Benchmark for Tutton salt Rb2Cu(SO4)2·6H2O

Density
- experiment: 2.57 g/cm³
- calculated, r²SCAN+U+rVV10: 2.69 g/cm³
- calculated, r2SCAN: 2.61 g/cm³
- calculated, r²SCAN+U: 2.61 g/cm³

Volume
- experiment: 11.08 Å³/atom (298 K, diffraction)
- calculated, r²SCAN+U+rVV10: 10.63 Å³/atom
- calculated, r2SCAN: 10.98 Å³/atom
- calculated, r²SCAN+U: 10.97 Å³/atom